DFT results

formula  symmetry  system  experiment  theory  theoretical minimum direct energy gap [eV]  strain-induced change in total energy [meV atom⁻¹]  σ_uniaxial (tensile > 0) [GPa]
BaAl2O4  P6322  -1.5% uniaxial strain along [1-100]  BaAl2O4 (P63): optical gap 6.5 eV (roughly, at 10 K, by ultraviolet excitation spectroscopy, on a powder)  HSE06  5.798  1.236  -1.776